Computed values

the calcium tungsten oxide CaWO4 (space group I4_1/a) was studied in PET-OMAD-S (machine-learned potential), where its bulk modulus K equals 82 GPa. As measured, it has a bulk modulus of 77 GPa (scheelite, powder, high-pressure X-ray diffraction).

Within RPBE, rock-salt TiC (space group Fm-3m) (+1.6% (110) biaxial strain) is found to have a cell volume per atom of 10.6 Å³/atom. Measurements on unstrained TiC (Fm-3m) find a volume of 10.13 Å³/atom (diffraction).

beta-NaN3 (under uniaxial strain of +2% in the [11-20] direction) was studied in r2SCAN (remark: doubtful: the cells may differ in a second way, such as a distortion that only some of them made, so their differences needn't come from the stated change), where its cell volume per atom equals 13.8 Å³/atom.

Within PBEsol, the potassium palladium carbide K2PdC2 (space group P-3m1) is found to have an a-axis length of 5.092 Å, a lattice constant c of 5.225 Å, a crystallographic density Dx of 2.953 g/cm3, an average nearest-neighbor distance ⟨dNN⟩ of 2.098 Å, a shortest center-to-vertex distance in the Pd coordination polyhedron of 1.977 Å and a longest Pd bond length in the first coordination shell of 1.977 Å. As measured, K2PdC2 (P-3m1) has a = 5.076 Å (4 K, neutron powder diffraction).

Within PBEsol, rock-salt ScN (space group Fm-3m) is found to have a DOS within ~0.2 eV of EF of 0.030 states/eV per atom, a shear modulus (VRH average) of 166.3 GPa, a Young's modulus E in the Hill approximation of 396.3 GPa, a single-crystal elastic constant C11 of 429.4 GPa, a single-crystal elastic constant C12 of 106.3 GPa and a single-crystal elastic constant C44 of 169.6 GPa.

Within PBEsol, AlSb (space group F-43m) is found to have a bulk modulus K of 54 GPa. When AlSb (F-43m) is measured, the bulk modulus is 58.2 GPa.

the indium gallium aluminum phosphide InGaAlP3 (space group P3m1) (uniaxial ε_[0001] = +2.4%, ε⊥ = 0) was studied in PBE, where its hole conductivity effective mass (directional harmonic mean) equals 0.234 m0.

marcasite-type RuAs2 (space group Pnnm) (-1% biaxial strain in the (001) plane) was studied in PBEsol, where its lowest zone-center optical phonon frequency (negative if imaginary) equals 130.0 cm^-1, its average κL at 300 K equals 41.55 W/m-K and its mean κ_lat of the monoisotopic crystal at T = 300 K equals 44.34 W/m-K. As measured, unstrained RuAs2 (Pnnm) has a thermal conductivity of 16 W/(m K) (polycrystal, 295 K, laser flash).

Within PBEsol, the lanthanum gold germanide LaAuGe (space group P6_3mc) (remark: doubtful) is found to have a DOS within ~0.2 eV of EF of 0.180 states/eV per atom.

cristobalite-like BPO4 was studied in PBEsol, where its single-crystal elastic constant C33 equals 160.1 GPa, its single-crystal elastic constant C44 equals 62.06 GPa, its νH equals 0.111, its longitudinal wave velocity of the polycrystalline aggregate equals 7.041 km/s, its transverse sound velocity vt of the polycrystalline aggregate equals 4.659 km/s and its Debye temperature from elastic constants equals 689.8 K.

rock-salt SrS (space group Fm-3m) was studied in GW (G0W0@LDA), where its calculated Eg equals 4.04 eV. In experiments on SrS (Fm-3m), the band gap is 4.3 eV (face-centred cubic).

Within PBEsol, wurtzite AlN (space group P6_3mc) (remark: without LO-TO splitting) is found to have a maximum zone-center phonon frequency (no LO-TO splitting) of 715 cm^-1. As measured, AlN (F-43m) has a highest zone-centre phonon of 646 cm⁻¹ (film, infrared spectroscopic ellipsometry).

CsCl-type RhIn (space group Pm-3m) was studied in r2SCAN, where its cell volume per atom equals 16.4 Å³/atom. As measured, it has a volume of 16.32 Å³/atom (diffraction).

Within PBEsol, intermetallic ZrHg3 (space group Pm-3m) is found to have a crystallographic density Dx of 13.79 g/cm3, an average nearest-neighbor distance ⟨dNN⟩ of 3.090 Å, an a-axis length of 4.370 Å and a ⟨d⟩ from the Hg site to its 12 NNs of 3.090 Å. In experiments on it, a = 4.368 Å (L1_2).

Within LDA, BN (space group F-43m) is found to have a calculated minimum direct band gap of 8.724 eV. In the lab, BN (hexagonal (layered), P63/mmc) shows a smallest direct gap of 6.42 eV (film, 300 K, photocurrent excitation spectroscopy).

Within HSE06@PBE, chalcopyrite MgGeP2 is found to have a calculated Eg of 2.05 eV. In experiments on MgGeP2 (sphalerite, F-43m), the band gap is 2.0 eV.